Computed values

MgGa2O4 [Cmcm] (on the lattice of MgAl2O4) was studied in HSE06, where its average nearest-neighbor distance equals 1.912 Å and its average distance from the Ga site to its 6 nearest neighbors equals 1.940 Å.

In₂SSe₂ [Imm2, #44] was studied in PBEsol, where its frequency of the lowest Γ-point optical mode (negative values denote imaginary frequencies) equals 53.74 cm^-1.

Within rev-vdW-DF2, LuAgSSe [R-3m] (+1.5% biaxial strain in the (11-20) plane) is found to have a theoretical bandgap energy of 1.24 eV.

HfCuAl₅ [P4/mmm, #123] was studied in HISS, where its electronic density of states near the Fermi level (within about 0.2 eV) equals 0.391 states/eV per atom.

Within r2SCAN+D3(BJ), Sn₃S₂Se₄ [P3̄m1, #164] (+4.5% biaxial strain parallel to (0001), zero out-of-plane strain) (remark: without LO-TO splitting) is found to have a highest optical phonon frequency at Γ of 294 cm^-1.

Tl₃BiSe₃ [R3m, #160] was studied in r2SCAN, where its frequency of the lowest Γ-point optical mode (negative values denote imaginary frequencies) equals 28.92 cm^-1.

ZrNi₂Si₂ [I4/mmm, #139] (at a pressure of 7.5 GPa) was studied in WC, where its volume equals 13.0 Å³ per atom. In experiments on ZrNi2Si2 (I4/mmm) at ambient pressure, the volume is 13.61 Å³/atom (diffraction).

hcp titanium (sheared by +1.5% between the [112̄0] and [11̄00] axes) was studied in MEAM (force field), where its frequency of the lowest Γ-point optical mode (negative values denote imaginary frequencies) equals 169.7 cm^-1.